{"formula": "rock-salt niobium carbide", "case": "at 1.5 GPa", "xc": "PET-MAD-S 1.6 (machine-learned potential)", "volume [Å³ per atom]": 11, "measured": "NbC (Fm-3m) at ambient pressure: volume 11.16 Å³/atom (diffraction)"}
{"formula": "zinc-blende BP", "sg": "F-43m", "case": "+1.2% biaxial strain in the (110) plane", "xc": "GFN1-xTB (tight binding)", "volume [Å³ per atom]": 12, "measured": "unstrained BP (F-43m): volume 11.77 Å³/atom (diffraction)"}
{"formula": "HgTe", "sg": "P6422", "xc": "MACE-MPA-0 (machine-learned potential)", "volume [Å³ per atom]": 32, "measured": "HgTe (F-43m): volume 33.50 Å³/atom (diffraction)"}
{"formula": "antifluorite K2O", "sg": "Fm-3m", "xc": "DFT-PBE", "volume [Å³ per atom]": 23, "measured": "volume 22.22 Å³/atom (diffraction)"}
{"formula": "Zn₂SeTe", "sg": "R3m", "xc": "DFT-PBE", "volume [Å³ per atom]": 26}
{"formula": "Tl₃AsSe₃ (thallium arsenic selenide)", "sg": "R3m", "xc": "PET-MAD-S 1.6 (machine-learned potential)", "volume [Å³ per atom]": 30, "measured": "volume 28.50 Å³/atom (diffraction)"}
{"formula": "Pb₃Se₂Te", "sg": "P3̄m1", "case": "+1.5% isotropic strain within the (0001) plane", "xc": "MACE-MPA-0 (machine-learned potential)", "volume [Å³ per atom]": 32}
{"formula": "K₄Cd₂CS₂", "sg": "P4/mmm", "case": "at 1 GPa", "xc": "DFT (r2SCAN)", "volume [Å³ per atom]": 26}
{"formula": "Li₂BeCrO₄", "sg": "C222₁", "xc": "PBE+U", "volume [Å³ per atom]": 10}
{"formula": "KNbO3", "sg": "P4mm", "xc": "DFT-PBEsol", "volume [Å³ per atom]": 13, "measured": "volume 12.98 Å³/atom (diffraction)"}
{"formula": "Ca₂AlTaO₆", "sg": "P4/mmm", "xc": "MACE-MPA-0 (machine-learned potential)", "volume [Å³ per atom]": 12}
{"formula": "Ti₃O", "sg": "P312", "xc": "DFT-PBEsol", "volume [Å³ per atom]": 13, "measured": "Ti3O (P-31c): volume 13.72 Å³/atom (diffraction)"}
{"formula": "pyrochlore La2Ti2O7", "sg": "Fd-3m", "case": "+1% biaxial strain in the (001) plane", "xc": "DFT-PBE", "volume [Å³ per atom]": 13, "measured": "unstrained La2Ti2O7 (P21): volume 12.65 Å³/atom (diffraction)"}
{"formula": "Y₃ScIn₂N₆", "sg": "Pmmm", "case": "+1% isotropic strain within the (001) plane", "xc": "DFT-PBEsol", "volume [Å³ per atom]": 13}
{"formula": "CdHgSe₂", "sg": "P4̄m2", "case": "at 3 GPa", "xc": "DFT (LDA)", "volume [Å³ per atom]": 26}
{"formula": "Sb₄S₄BrI₃", "sg": "Pm", "case": "uniaxially strained by +0.5% along [001]", "xc": "PBE+D3(BJ)", "volume [Å³ per atom]": 28}